Calculated properties

crystal & symmetry & system & method & calculated smallest direct gap [eV] & experiment \\
\hline
Ba$_2$SeS & P4/mmm, tetragonal & +3.6% (001) biaxial strain & GW (G0W0 from LDA) & 3.177 & - \\
B$_5$N$_2$P$_3$ & Imm2, orthorhombic & +1% (010) biaxial strain & GFN1-xTB (tight binding) & 2.193 & - \\
Cs$_2$O & R-3m, rhombohedral & ε_[1-100] = -1.5%, uniaxial & HSE06@PBE & 2.328 & unstrained Cs2O (R-3m): smallest direct gap = 2.2 eV (powder, 4.2 K, optical absorption) \\
W$_3$MoS$_8$ & Pmm2, orthorhombic & - & GW (G0W0 from PBE) & 1.890 & Mo0.25W0.75S2 (alloy, P63/mmc): band gap = 2.27 eV (1 layer, 300 K, scanning tunnelling spectroscopy) \\
ScAl3N4 & Pm & - & GW (G0W0 from PBE) & 4.927 & - \\
ZrTiO4 & Cm & +1.6% uniaxial strain along [010] & PBEsol & 3.191 & unstrained ZrTiO4 (alloy, Pbcn): band gap = 3.65 eV (diffuse reflectance at room temperature) \\
GeSi$_5$ & I-4m2, tetragonal & (110) in-plane biaxial strain of -1.5%, no out-of-plane cell relaxation & r2SCANh & 1.115 & - \\
HfZr$_3$O$_8$ & Pm, monoclinic & - & LDA & 4.296 & - \\
2H-WSe$_2$ & - & -2% (0001) biaxial strain & LDA & 1.652 & unstrained WSe2 (2H, P63/mmc): smallest direct gap = 1.73 eV \\
Na2Si2O5 & Ccc2 & -0.5% biaxial strain in the (001) plane & HSE06@PBE & 6.413 & - \\
WSSe & - & nanosheet, under an in-plane biaxial strain of -1.6% & PBE0@PBE & 3.304 & - \\
CdSnO$_2$ & P2$_1$/m, monoclinic & keeping the MgSnO$_2$ lattice & HSE06@PBE & 1.869 & - \\
2H-ZnS & - & ε_[11-20] = -3%, uniaxial & r2SCAN & 2.692 & unstrained ZnS (2H, P63mc): band gap = 3.91 eV (2 K, gap at Gamma) \\
GaAlO$_3$ & R3, rhombohedral & - & PBE0@PBE & 6.505 & GaAlO3 (alloy, R-3c): band gap = 6.45 eV (film, XPS energy-loss onset) \\
MgCuP & Pnma, orthorhombic & [100]–[001] shear strain: +1.5% & HSE06 & 1.445 & - \\
O1-NiO$_2$ & - & -1% (0001) biaxial strain & GW (G0W0 from PBE) & 1.804 & - \\